DFT results

Q: What does r2SCAN+U give for rhombohedral Mn₃WO₆ (space group R3, no. 146)?
A: The volume per atom is 11.5 Å^3/atom.
Experiment gives Mn3WO6 (R-3) a volume of 11.96 Å³/atom (diffraction).

Q: What does hybrid DFT (HSE06) give for trigonal Rb₂TlGe₃F₉ (space group P3c1, no. 158)?
A: The computed minimum vertical gap between the valence and conduction bands is 5.26 eV and the computed band gap in the presence of spin-orbit coupling is 4.67 eV.

Q: What does G0W0@r2SCAN (with r2SCAN's spin-orbit coupling added) give for cubic CsNa₂As (space group Fm3̄m, no. 225)?
A: The smallest direct bandgap in single-shot GW (G₀W₀) with spin–orbit effects is 1.73 eV and the computed ΔE_g (direct minus fundamental, SOC-corrected G0W0) is 0.00 eV.

Q: What does DFT (r2SCAN) give for MgO (space group Fm-3m)?
A: The conduction-band density of states effective mass is 0.37 m₀, the electron effective mass in the lightest direction is 0.37 m₀, the electron effective mass in the heaviest direction is 0.37 m₀, the interband spacing to the next-higher band at the electron band edge is 5.00 eV, the valence-band DOS effective mass is 5.04 m₀ and the effective hole mass m_h* along the direction of smallest mass is 2.25 m₀.

Q: What does at 0 K, r2SCAN+rVV10 give for PbGeS3 (space group Cc)?
A: The maximum clamped Pockels coefficient r^S is 10.66 pm/V, the constant-strain EO figure of merit n³r in the most favorable direction is 178.8 pm/V and the maximum clamped n³r/ε (ε along the applied field) is 12.03 pm/V.

Task: estimate the a calculation of effective masses (r2SCAN on HSE06's structure, without spin-orbit coupling) result for trigonal Na₂Al₂O(BO₃)₂ (space group P3̄m1, no. 164) (remark: or more).
Answer: maximum eigenvalue of the hole effective-mass tensor 50 m₀

Q: What does anisotropic Eliashberg theory in PBEsol give for orthorhombic ScAlC (space group Cmcm, no. 63)?
A: The anisotropic Eliashberg T_c is 0.0 K.

Q: What does r2SCAN+rVV10 give for tetragonal RbNaAl₂Te₄ (space group I422, no. 97)?
A: The total magnetic moment per atom is 0.00 μB/atom.

Task: estimate the DFT (r2SCAN) result for HgGa2Te4 (space group Cmc21).
Answer: volume per atom 32.8 Å^3/atom

Q: What does DFT (r2SCAN) give for Pb2(BO3)Br (space group P321)?
A: The heat of formation is -1.79 eV/atom.

Q: What does vdW-DF-cx give for TlIn2Cl3 (space group Cmcm)?
A: The computed minimum vertical gap between the valence and conduction bands is 1.43 eV.

Task: estimate the hybrid DFT (HSE06) result for orthorhombic SnIBr (space group Pnma, no. 62).
Answer: computed E_gap 3.04 eV

Q: What does phonons alone in r2SCAN, at 300 K give for rhombohedral Ni₃Be₂Si₃ (space group R3m, no. 160)?
A: The electron λ_mfp (300 K, r2SCAN) is 13.4 nm.

Task: estimate the r2SCAN, from the optical spectrum result for cubic PdBe₅ (space group F4̄3m, no. 216) (wavelength: 633, thickness: 10).
Answer: intraband plasma frequency 3.27 eV

Q: What does DFT (r2SCAN) give for hexagonal KBaAu₄ (space group P6/mmm, no. 191)?
A: The volume per atom is 28.1 Å^3/atom.

Q: What does DFT-PBE give for NiAs-type NiBi (space group P63/mmc)?
A: The heat of formation is -0.02 eV/atom.
When it is measured, the formation enthalpy is -1.85 kcal/mol, or -0.0401 eV/atom (298 K).

Task: estimate the DFT (r2SCAN) result for monoclinic MgAu₂O₄ (space group C2/c, no. 15).
Answer: G 58 GPa and modulus of elasticity 147 GPa

Task: estimate the DD-r2SCANH with spin-orbit coupling result for monoclinic AlTaO₄ (space group C2/m, no. 12).
Answer: smallest vertical gap relative to the band gap E_g, both from DD-r2SCANH 0.32 eV

Q: What does DFT-PBE give for Li2InAl (space group F-43m)?
A: The ρ is 3.59 g/cm³, the energy relative to competing phases is 21 meV atom⁻¹, the cohesive energy of the solid is 2.46 eV/atom and the DOS(E_F) is 0.19 per eV per atom.

Q: What does DFT (r2SCAN) give for tetragonal Na₂CaTiO₄ (space group I4̄2m, no. 121)?
A: The computed E_gap is 4.35 eV.

Task: estimate the DFT (r2SCAN) result for tetragonal NaBF₄ (space group I4̄2m, no. 121) (remark: without LO-TO splitting).
Answer: maximum zone-center phonon frequency (no LO-TO splitting) 1036 cm-1

Q: What does DFT (r2SCAN) give for rhombohedral Nb₂CN (space group R3̄m, no. 166)?
A: The heat of formation is -0.93 eV/atom.

Q: What does phonons alone in r2SCAN, at 300 K give for NbW (space group Cmmm)?
A: The electron λ_mfp (300 K, r2SCAN) is 8.4 nm.

Task: estimate the DFT-PBE result for NiSbTe (space group P3m1) (wavelength: 633, thickness: 10).
Answer: chroma C* 6, total solar absorptance of a smooth, flat surface 35 %, luminous transmittance in daylight (10 nm film) 21 %, spectral width of the hyperbolic region 0.00 eV and polarization-dependent reflectance difference (633 nm) 4 points